Computed values

## NiCrO4 (Cmcm)
HSE06 results
atomic volume: 12 A^3/atom
lab value: volume 11.51 Å³/atom (diffraction)

## orthorhombic LuPtIn (Pnma)
r2SCAN results
atomic volume: 21 A^3/atom

## orthorhombic CrTaF₇ (Imma)
r2SCAN+rVV10 results
atomic volume: 16 A^3/atom

## Mg(HCO2)2 (I-42d)
PBE results
atomic volume: 38 A^3/atom